orthorhombic In2Ga3As3S3 (No. 25) (gap: own, wavelength: 589, thickness: 500) was studied in r²SCAN+rVV10 with independent particles and r²SCAN+rVV10's gap, at long wavelengths, where its long-wave refractive index by independent particles equals 2.91 and its long-wave birefringence by independent particles equals 0.022.
Within r²SCAN with independent particles and HSE06's gap, at long wavelengths, langasite-type Sr3Al3TaSi2O14 (gap: HSE06, wavelength: 470, thickness: 500) is found to have a long-wave refractive index by independent particles of 1.721 and a long-wave birefringence by independent particles of 0.018.
Within r²SCAN+U with independent particles and HSE06's gap, at long wavelengths, trigonal Mn3Nb6O11 (No. 164) (gap: HSE06, wavelength: 589, thickness: 500) is found to have a long-wave refractive index by independent particles of 2.87 and a long-wave birefringence by independent particles of 0.106.
cupromolybdite (Cu3Mo2O9) (gap: HSE06, wavelength: 248, thickness: 500) was studied in r²SCAN+U with independent particles and HSE06's gap, at long wavelengths, where its long-wave refractive index by independent particles equals 2.03 and its long-wave birefringence by independent particles equals 0.039.
NaZn(OH)3 (P42bc) (gap: HSE06, wavelength: 589, thickness: 500) was studied in r²SCAN+rVV10 with independent particles and HSE06's gap, at long wavelengths, where its long-wave refractive index by independent particles equals 1.58 and its long-wave birefringence by independent particles equals 0.015.
Within r²SCAN with independent particles and HSE06's gap, at long wavelengths, orthorhombic Cu2CdSiTe2S2 (No. 42) (gap: HSE06, wavelength: 589, thickness: 500) is found to have a long-wave refractive index by independent particles of 2.80 and a long-wave birefringence by independent particles of 0.175.
trigonal BiGeTe3 (No. 162) (gap: own, wavelength: 589, thickness: 500) was studied in r²SCAN+rVV10 with independent particles and r²SCAN+rVV10's gap, at long wavelengths, where its long-wave refractive index by independent particles equals 4.08 and its long-wave birefringence by independent particles equals 0.176.
Within r²SCAN with independent particles and HSE06's gap, at long wavelengths, monoclinic Ca2Ti3O8 (No. 12) (gap: HSE06, wavelength: 589, thickness: 500) is found to have a long-wave refractive index by independent particles of 2.06 and a long-wave birefringence by independent particles of 0.123.
Within r²SCAN with independent particles and r²SCANh's gap, at long wavelengths, tetragonal BaO2 (I4/mmm) (gap: own, wavelength: 589, thickness: 500) is found to have a long-wave refractive index by independent particles of 1.829 and a long-wave birefringence by independent particles of 0.130. Measurements on it find a refractive index of 1.85 (at 589 nm, greatest principal value).
rhombohedral BiCuP2Se6 (No. 148) (gap: HSE06, wavelength: 589, thickness: 500) was studied in r²SCAN+rVV10 with independent particles and HSE06's gap, at long wavelengths, where its long-wave refractive index by independent particles equals 3.043 and its long-wave birefringence by independent particles equals 0.479.
Within r²SCAN with independent particles and r²SCANh's gap, at long wavelengths, trigonal Pb5Bi2Te8 (No. 164) (gap: own, wavelength: 589, thickness: 500) is found to have a long-wave refractive index by independent particles of 4.53 and a long-wave birefringence by independent particles of 0.104.
zinc-blende CdSe (No. 216) (gap: G0W0, wavelength: 589, thickness: 50) was studied in r²SCAN with independent particles and G0W0's gap, at long wavelengths, where its long-wave refractive index by independent particles equals 2.44 and its long-wave birefringence by independent particles equals 0.000. Experiment gives CdSe (P63mc) a size of the birefringence of 0.019 (single crystal, positive (ne > no)). Experiment gives CdSe (wurtzite, P63mc) a refractive index of 2.57 (single crystal).
Ge4SeS3 (P-1) (gap: HSE06, wavelength: 589, thickness: 500) was studied in r²SCAN+rVV10 with independent particles and HSE06's gap, at long wavelengths, where its long-wave refractive index by independent particles equals 3.306 and its long-wave birefringence by independent particles equals 0.055.
corundum-type Ga2O3 (gap: G0W0, wavelength: 193, thickness: 500) was studied in r²SCAN with independent particles and G0W0's gap, at long wavelengths, where its long-wave refractive index by independent particles equals 1.88 and its long-wave birefringence by independent particles equals 0.026. Experiment gives Ga2O3 (R-3c) a refractive index of 2.01 (film, 269 nm, at 633 nm, spectroscopic ellipsometry).
Within r²SCAN with independent particles and HSE06's gap, at long wavelengths, orthorhombic Sc2TiO5 (No. 36) (gap: HSE06, wavelength: 589, thickness: 500) is found to have a long-wave refractive index by independent particles of 2.01 and a long-wave birefringence by independent particles of 0.043.
Na2ThF6 (P321) (gap: HSE06, wavelength: 150, thickness: 500) was studied in r²SCAN with independent particles and HSE06's gap, at long wavelengths, where its long-wave refractive index by independent particles equals 1.49 and its long-wave birefringence by independent particles equals 0.004.
Within r²SCAN with independent particles and HSE06's gap, at long wavelengths, orthorhombic Ba2SiO4 (Pnma) (gap: HSE06, wavelength: 589, thickness: 500) is found to have a long-wave refractive index by independent particles of 1.795 and a long-wave birefringence by independent particles of 0.023. Measurements on it find a refractive index of 1.81 (at 589 nm, least principal value, immersion).
Within r²SCAN+U with independent particles and r²SCAN+U's gap, at long wavelengths, orthorhombic TbCrGeO5 (No. 55) (gap: own, wavelength: 589, thickness: 500) is found to have a long-wave refractive index by independent particles of 2.087 and a long-wave birefringence by independent particles of 0.071.
Within r²SCAN with independent particles and r²SCANh's gap, at long wavelengths, tetragonal BaSr3Ti4O12 (No. 123) (gap: own, wavelength: 589, thickness: 500) is found to have a long-wave refractive index by independent particles of 2.27 and a long-wave birefringence by independent particles of 0.001.
Within r²SCAN with independent particles and HSE06's gap, at long wavelengths, tetragonal AlTa2O6 (No. 136) (gap: HSE06, wavelength: 589, thickness: 500) is found to have a long-wave refractive index by independent particles of 2.412 and a long-wave birefringence by independent particles of 0.606.
beta-ZnMoO4 (gap: own, wavelength: 589, thickness: 500) was studied in r²SCAN with independent particles and r²SCANh's gap, at long wavelengths, where its long-wave refractive index by independent particles equals 2.385 and its long-wave birefringence by independent particles equals 0.201.
In2GeTe (I-42d) (gap: HSE06, wavelength: 589, thickness: 500) was studied in r²SCAN with independent particles and HSE06's gap, at long wavelengths, where its long-wave refractive index by independent particles equals 3.67 and its long-wave birefringence by independent particles equals 0.025.
monoclinic ThTa2O7 (No. 12) (gap: G0W0, wavelength: 589, thickness: 500) was studied in r²SCAN with independent particles and G0W0's gap, at long wavelengths, where its long-wave refractive index by independent particles equals 2.114 and its long-wave birefringence by independent particles equals 0.091.
monoclinic Y2FeCrO6 (No. 14) (gap: own, wavelength: 589, thickness: 500) was studied in r²SCAN+U with independent particles and r²SCAN+U's gap, at long wavelengths, where its long-wave refractive index by independent particles equals 2.28 and its long-wave birefringence by independent particles equals 0.058.